Calculated properties

* Ti2InN MAX phase: r2SCAN V/N 14.4 Å³ per atom
* half-Heusler ScAuSn: r2SCAN V/N 22.6 Å³ per atom [measured: volume 22.04 Å³/atom (diffraction)]
* WSSe in P-3m1, -1.2% biaxial strain in the (0001) plane: PBE+D3(BJ) V/N 18.3 Å³ per atom
* PbAl2HfO6 in P4/mmm: MACE-MPA-0 (machine-learned potential) V/N 10.5 Å³ per atom
* Ti3SiC4 in P-43m: r2SCAN V/N 12.5 Å³ per atom
* PbHg4Se5 in I4/mmm, at 3 GPa: PBE V/N 24.3 Å³ per atom
* HfS2 in Fm-3m: PBE V/N 20.2 Å³ per atom
* CdZn3S3Se in Pm: PET-MAD-S 1.6 (machine-learned potential) V/N 21.7 Å³ per atom
* InVO4 in P-421m: PBE V/N 11.9 Å³ per atom [measured: InVO4 (Cmcm): volume 13.53 Å³/atom (diffraction)]
* CuZn2ScSe4 in I-42m, -2% biaxial strain in the (001) plane: PBE V/N 23.8 Å³ per atom
* Pt3Se4Te2 in P-3m1, P-3m1 order with 67% unlike pairs: PBE+D3(BJ) V/N 21.1 Å³ per atom
* Hf2ZrTiO8 in P2, -0.8% uniaxial strain along [001]: SevenNet-l3i5 (machine-learned potential) V/N 13.7 Å³ per atom
* Cd2STe in P3m1: PBE V/N 31.1 Å³ per atom
* rock-salt YSb in Fm-3m, at 1.5 GPa: PW91 V/N 29.2 Å³ per atom [measured: YSb (Fm-3m) at ambient pressure: volume 29.28 Å³/atom (diffraction)]
* TaWO4 in Cmmm: PBE V/N 11.7 Å³ per atom
* SnSi3O8 in C2/m: PET-OMat-S (machine-learned potential) V/N 9.1 Å³ per atom
* Bi3SbTe6 in Pm: rev-vdW-DF2 V/N 34.4 Å³ per atom
* B2 LiHg: PBEsol V/N 17.2 Å³ per atom [measured: volume 17.76 Å³/atom (diffraction)]
* CrCoAs in P4/nmm, +3% biaxial strain in the (001) plane: PET-OMat-S (machine-learned potential) V/N 13.7 Å³ per atom
* Na3Co3TeO8 in C2/m: PBE+U V/N 12.2 Å³ per atom
* KTlO2 in Fd-3m: PBEsol V/N 27.5 Å³ per atom
* GeSiCSn in Pmm2: PET-MAD-S 1.6 (machine-learned potential) V/N 18.1 Å³ per atom
* Sr3Mg3FeBi4 in P63mc: PBE V/N 31.6 Å³ per atom
* NaCrO2 in C2/m, +1.5% uniaxial strain along [001]: PBEsol V/N 10.1 Å³ per atom